GdCo2B2, (101) film, about 10 Å thick | DFT (PBEsol) | magnetization M: 1.42 μB/atom
TiMnSb (Pnma), (010) surface, 3.8 Å film | DFT-LDA (remark: doubtful) | D(E) averaged from about 0.2 eV below to about 0.2 eV above EF: 0.800 states/eV per atom | near-EF spin polarization: -85.79 % | maximum site-projected spin moment: 3.824 Bohr magnetons
Sr₂LaMn₂O₇ (No. 107) | DFT (PBEsol) | D(E) averaged from about 0.4 eV below to about 0.4 eV above EF: 0.144 states/eV per atom | near-EF spin polarization: 34.29 % | maximum site-projected spin moment: 2.917 Bohr magnetons; vs experimental value: Sr2LaMn2O7 (bilayer Ruddlesden-Popper, tetragonal, type-A AFM, I4/mmm): ordered moment 2.63 μB (for Mn, 20 K, single crystal neutron diffraction)
(100) SrPtAgGa₂ surface (No. 129), 8.8 Å film | r2SCAN meta-GGA (remark: doubtful) | D(E) averaged from about 0.2 eV below to about 0.2 eV above EF: 0.520 states/eV per atom
beta-cristobalite silica (No. 122), Pd_Si, 1 in 16 | HSE06 hybrid DFT | length of lattice vector a: 5.074 Å | unit-cell edge length c: 7.128 Å | average bond length at the dopant site (4 nearest neighbors): 1.898 Å | relative change in volume per atom: -0.467 %
Pb3SeSTe (C2/c) | HSE12s (remark: doubtful: it includes the strain energy of another functional's geometry) | ΔH_mix relative to Pb₃S₂Te (Immm) and Pb₃Se₂Te (Immm): 2.078 meV per atom
RbLi₂BrCl₂ (No. 71) | PET-OMAD-S+D3(BJ) (machine-learned potential) | volume per atom: 22.5 A^3/atom
(010) Zr₂Co₂Al surface (No. 71), 7.8 Å film | DFT-LDA | D(E) averaged from about 0.2 eV below to about 0.2 eV above EF: 0.704 states/eV per atom